Benchmark for C2H5K2NO5S2 (P21/c)

Volume. Calculations give 12.23 Å³/atom with r2SCAN+rVV10. Experiment gives 12.97 Å³/atom (293 K, diffraction).